Within SevenNet-l3i5 (machine-learned potential), GaAs is found to have a volume of 23.8 Å³/atom. Experiment gives it a volume of 22.59 Å³/atom (diffraction). Within PET-OMat-S (machine-learned potential), HfIn in Pm-3m is found to have a volume of 22.0 Å³/atom. ordered Ge<sub>0.375</sub>Si<sub>0.625</sub> in Cm (+1% uniaxial strain along [100]) was studied in Tersoff (force field), where its volume equals 21.1 Å³/atom. TiVCo<sub>2</sub> in Pmm2 (+2.4% biaxial strain in the (001) plane) was studied in PET-OMAD-S (machine-learned potential), where its volume equals 12.2 Å³/atom. Mg<sub>3</sub>F<sub>2</sub>Br<sub>4</sub> in I4/mmm (-1.2% biaxial strain in the (001) plane) was studied in PET-MAD-S 1.6 (machine-learned potential), where its volume equals 24.8 Å³/atom. Within SevenNet-l3i5 (machine-learned potential), Ni<sub>3</sub>Bi<sub>4</sub> in C2/m (+2% biaxial strain in the (001) plane) is found to have a volume of 21.5 Å³/atom. Within PET-MAD-S 1.6 (machine-learned potential), ordered In<sub>0.5</sub>Ga<sub>0.5</sub>P<sub>0.5</sub>Sb<sub>0.5</sub> in P3m1 is found to have a volume of 27.4 Å³/atom. Within rev-vdW-DF2, ordered W<sub>0.5</sub>Mo<sub>0.5</sub>Se<sub>2</sub> in P-6m2 (+2.25% biaxial strain in the (0001) plane) is found to have a volume of 21.7 Å³/atom. ordered Ba<sub>0.5</sub>Ca<sub>0.5</sub>F<sub>2</sub> in P4/mmm (+2% biaxial strain in the (001) plane) was studied in DFT-LDA, where its volume equals 15.7 Å³/atom. InN (+3% biaxial strain in the (0001) plane) was studied in DFT (PBE), where its volume equals 16.7 Å³/atom. In experiments on unstrained InN (P63mc), the volume is 15.39 Å³/atom (diffraction). Hf2ZrTiO8 in P2 was studied in DFT (PBE), where its volume equals 13.6 Å³/atom. Within PET-OMat-S (machine-learned potential), Al<sub>2</sub>PBr in R-3m (at 1 GPa) is found to have a volume of 20.5 Å³/atom. Within PBE+U, NiBiAsO5 in P-1 is found to have a volume of 13.7 Å³/atom. Experimentally, it has a volume of 12.98 Å³/atom (diffraction). In<sub>2</sub>CO in P-6m2 was studied in DFT (PBE), where its volume equals 15.9 Å³/atom. W<sub>5</sub>Mo<sub>2</sub> in C2/m (-1.6% biaxial strain in the (010) plane) was studied in EAM (force field), where its volume equals 15.6 Å³/atom. Sn2Ge2SeTe3 in Pm was studied in r²SCAN+rVV10, where its volume equals 29.2 Å³/atom. Within PET-MAD-S 1.6 (machine-learned potential), Rb<sub>2</sub>Te in P6<sub>3</sub>/mmc (at 4.5 GPa) is found to have a volume of 34.6 Å³/atom. ordered Cd<sub>0.5</sub>Zn<sub>0.5</sub>S<sub>0.5</sub>Se<sub>0.5</sub> in P3m1 was studied in DFT (PBE), where its volume equals 24.7 Å³/atom. Within PBE+D4, SrAg<sub>4</sub>AsSb in R3m (-1.6% uniaxial strain along [0001]) is found to have a volume of 21.6 Å³/atom. Within CHGNet 0.3.0 (machine-learned potential), NaFeHf<sub>2</sub>O<sub>6</sub> in Amm2 (remark: not the ground state) is found to have a volume of 14.0 Å³/atom. PbGeSeTe in R3m was studied in MACE-MPA-0 (machine-learned potential), where its volume equals 29.4 Å³/atom. GdRh5 in P6/mmm was studied in DFT (PBEsol), where its volume equals 16.4 Å³/atom. When it is measured, the volume is 16.60 Å³/atom (diffraction). Pb<sub>2</sub>CGe in R3m was studied in optB86b-vdW, where its volume equals 25.9 Å³/atom. Within GFN1-xTB (tight binding), TaTi4C5 in I4/mmm (+1.6% biaxial strain in the (100) plane) is found to have a volume of 9.5 Å³/atom.